[DFT-LDA] OV (F-43m, cubic) (remark: not the ground state): magnetic moment per atom = 0.94 μB/atom
[HSE] CoCuY2 (P4/mmm, tetragonal) (remark: not the ground state): DOS within ~0.2 eV of E_F = 0.514 states/eV per atom, spin polarization near E_F = 6.68 %, highest spin magnetic moment among all atomic sites = 1.787 Bohr magnetons
[HSE06+D3(BJ)] TiNBr (R-3m): calculated band gap = 1.42 eV
[PET-OMat-S (machine-learned potential)] CCa2Fe2Pb2 (C2/m, monoclinic): volume = 20.9 Å^3/atom
[HSE] Cs2HfBr5I (I4mm): strong optical absorption onset E_onset at 10 μm⁻¹ = 4.065 eV, 589 nm reflectivity = 10.68 %, n at 589 nm = 1.971, extinction coefficient k at 589 nm = 0.000, n at 193 nm = 2.229, extinction coefficient k at 193 nm = 0.327
[r²SCAN] Ga2S3 (Cm), +0.8% uniaxial strain along [001]: strain-induced change in total energy = 0.133 meV atom⁻¹, σ (uniaxial, tension positive) = 0.327 GPa
[HSE] KO (Cmce), -0.75% uniaxial strain along [100]: lattice parameter a = 6.695 Å, cell parameter along the b axis = 7.012 Å, unit-cell edge length c = 6.525 Å, ρ_calc = 2.390 g cm⁻³, ⟨d_NN⟩ = 2.087 Å, distance from oxygen to the closest atom in its first coordination shell = 1.492 Å; vs experiment: KO (Cmce): a = 6.736, b = 7.001, c = 6.479 Å (diffraction, on the paper's own axes); unstrained KO (Cmce): density = 2.4 g/cm³
[r²SCAN] C2PbSn (P3m1, trigonal): DOS within ~0.4 eV of E_F = 0.148 states/eV per atom